{"formula": "zinc-blende GaP", "sg": "F-43m", "xc": "PBEsol", "volume per atom [A^3/atom]": 20.1, "measured": "volume = 20.24 Å³/atom (diffraction)"}
{"formula": "orthorhombic In5AlAs4P2", "sg": "Pmm2", "xc": "r2SCAN", "volume per atom [A^3/atom]": 26.5}